CaPdPb (P-62m): calculated and measured properties

Lattice constant a. Measurements give 7.845 Å (diffraction). Calculations give 7.901 Å with PBEsol and 7.925 Å with r²SCAN.

Volume. Measurements give 23.00 Å³/atom (diffraction). Calculations give 23.22 Å³/atom with r²SCAN and 24 Å³/atom with PBE.

Lattice constant c. In the lab it is 3.883 Å (diffraction). Calculations give 3.861 Å with r²SCAN and 3.76 Å with PBEsol.